Computed values

DFT-r2SCAN predicts that cubic Laves phase LaPt2 has a formation energy of -1.16 eV per atom.
r2SCAN+rVV10 shifted to the HSE06 gap predicts that InAlSe3 (Cmc2_1, No. 36) has a RI (long-wavelength limit) of 2.63, a high-frequency relative permittivity of 6.93, a refractive index at 589 nm of 2.95, a birefringence in the long-wavelength limit of 0.087, a birefringence value (Δn) at λ = 589 nm of 0.048 and a direct absorption edge (α = 1 μm⁻¹) of 2.22 eV.
DFT-r2SCAN predicts that Y4ZrAl5 (P4/mmm, No. 123) has a free-carrier plasma energy without interband screening of 3.11 eV, a smallest principal Drude plasma energy ħω_p of 2.46 eV, a lowest plasmon frequency of 14.04 eV, a plasmonic figure of merit −ε′/ε″ at 633 nm of 0.05, a total solar absorptance of an opaque surface of 42 % and a T_lum (film thickness 10 nm) of 18 %.
r2SCAN+rVV10 gives Tl3TaSeS3 (R3m) an energy separation ΔE to the next valence band of 0.23 eV.
DFT-r2SCAN gives Sm2Ni3Si5 (Ibam, No. 72) a nearest-neighbour Ni–Si distance of 2.30 angstrom and a nearest-neighbour Sm–Si distance of 2.89 angstrom.
DFT-r2SCAN gives Co4PtIn5 (P4/mmm, No. 123) an average Co Bader charge of -0.27 e, an average Pt Bader charge of -0.93 e and an average In Bader charge of 0.40 e.
DFT-r2SCAN gives K2PoTeO6 (Fm-3m, No. 225) an energy separation ΔE to the next valence band of 0.26 eV.
DFT-r2SCAN gives CaZnP (C2/m, No. 12) a V/N of 21.1 Å³/atom.
r2SCAN+rVV10 shifted to the HSE06 gap predicts that N (P42/mnm) has a direct absorption edge (α = 1 μm⁻¹) of 9.80 eV, a calculated absorption onset relative to the band gap of 0.68 eV, a direct absorption edge (α = 10 μm⁻¹) of 10.24 eV, a direct contribution to the absorption coefficient at 589 nm of 0.00 per μm and a maximum theoretical PV efficiency for a 0.5-micrometer-thick absorber (direct absorption only) of 0.0 %.
r2SCAN+SOC gives AgMoBrCl6 (P1, No. 1) a magnitude of the valence-band spin splitting of 39 meV, a valence-band spin-splitting coefficient α of 0.26 eV Å, a spin-splitting energy ΔE (CB) of 42 meV and a conduction-band spin-splitting coefficient α of 0.32 eV Å.
DFT-r2SCAN predicts that Y3ZnAl (Cmcm, No. 63) has a zz component of the Al electric-field-gradient tensor in its principal axis system of -0.23 ×10²¹ V/m², an Al quadrupolar coupling magnitude of 0.798 MHz and a highest-frequency Al NQR line of 0.229 MHz.
DFT-r2SCAN predicts that BaMgPt2Ga2 (P-3m1, No. 164) has a N(EF) with SOC of 0.44 per eV per atom.
r2SCAN+U gives tetragonal Sr2NiMoO6 a largest spin magnetic moment in an atom-centered sphere of 1.70 μ_B. Experiment gives it an ordered moment of 1.88 μB (for Ni, 20 K, neutron powder diffraction).
DFT-r2SCAN gives La2NiAgZn (P21/m) a DOS at EF of 0.85 per eV per atom.
DFT-r2SCAN predicts that Hf3Pd2Al7 (R-3m) has a resistivity–mean free path product along the worst axis of 26.5 ×10⁻¹⁶ Ω m².
DFT-r2SCAN gives Ca2Ni4AlSn3 (P-4m2) an ωp of 4.59 eV, a root-mean-square Fermi velocity of 4.97 ×10⁵ m/s, a product of electrical resistivity ρ and carrier mean free path λ of 12.0 ×10⁻¹⁶ Ω m², a ħω_p,min of 3.79 eV, a maximum plasma energy ħω_p of 4.94 eV and a ρ0λ along the best axis of 10.0 ×10⁻¹⁶ Ω m².
DFT-r2SCAN gives Ca8Rh3Pt2 (Cmmm) a Ca-3d N(EF) per eV per Ca atom of 0.38, a Rh-4d N(EF) per eV per Rh atom of 0.46 and a Pt-5d N(EF) per eV per Pt atom of 0.069.
DFT-r2SCAN predicts that Mo2NiPd8 (C2/m) has a net magnetic moment μ of 0.00 Bohr magnetons per atom.
DFT-r2SCAN predicts that Y2Ni2Ge3 (Cmcm, No. 63) has a R at λ = 450 nm of 45 %, a R at λ = 550 nm of 50 %, a R at λ = 633 nm of 49 % and a R at λ = 650 nm of 49 %.
DFT-r2SCAN predicts that InTi4N3 (P63/mmc) has an ε1 at 633 nm of -9.4 and an ε2 at 633 nm of 29.
r2SCAN+SOC gives Tl3InO3 (P21/m) a magnitude of the valence-band spin splitting of 0.00 meV, a valence-band spin-splitting coefficient α of 0.00 eV Å, a spin-splitting energy ΔE (CB) of 0.00 meV and a conduction-band spin-splitting coefficient α of 0.00 eV Å.
DFT-r2SCAN predicts that LaP5 (P2_1/m, No. 11) has a shortest P–P bond length of 2.16 angstrom and a nearest-neighbour La–P distance of 3.08 angstrom.
r2SCAN+rVV10 predicts that CsLiPuCl6 (P-31c) has an electron DOS effective mass of 14 mₑ, an effective conduction band density of states (300 K) of 1.3e+21 cm⁻³, a gap to the next-higher conduction band in the same spin channel of 0.00 eV, an energy offset to the CBM of the other spin channel of 1.03 eV, a hole effective mass of 8.5 mₑ and a mh* (DOS) of 5.3 mₑ.
DFT-r2SCAN gives Li2O2 (P-62m) an in-plane (ab) hole effective mass of 3.4 mₑ and a c-axis hole effective mass of 1.4 mₑ.